{"compound": "Ta2O5", "space_group": "I4/mmm", "system": "at 7.5 GPa", "method": "MACE-MPA-0 (machine-learned potential)", "V/N [Å³ per atom]": 18, "measured": "Ta2O5 (Pmmm) at ambient pressure: volume 12.73 Å³/atom (diffraction)"}
{"compound": "orthorhombic Na4HgCrO5", "space_group": "Cmcm, No. 63", "method": "PBE+U", "ΔHf [eV/atom]": -1.6}
{"compound": "monoclinic ordered W0.25Mo0.75N", "space_group": "P2/m, No. 10", "system": "+1% uniaxial strain along [010]", "method": "BLYP", "near-Fermi-level density of states (DOS, window half-width ≈ 0.2 eV) [states/eV per atom]": 0.447}
{"compound": "monoclinic Zr3SiO8", "space_group": "P2/m, No. 10", "system": "on the lattice of Ti3SiO8", "method": "GGA-PBEsol", "remark": "doubtful: a control may not isolate what it is meant to, or may not be quite as described", "directionally averaged hole effective mass (harmonic mean) [m_e]": 2.132}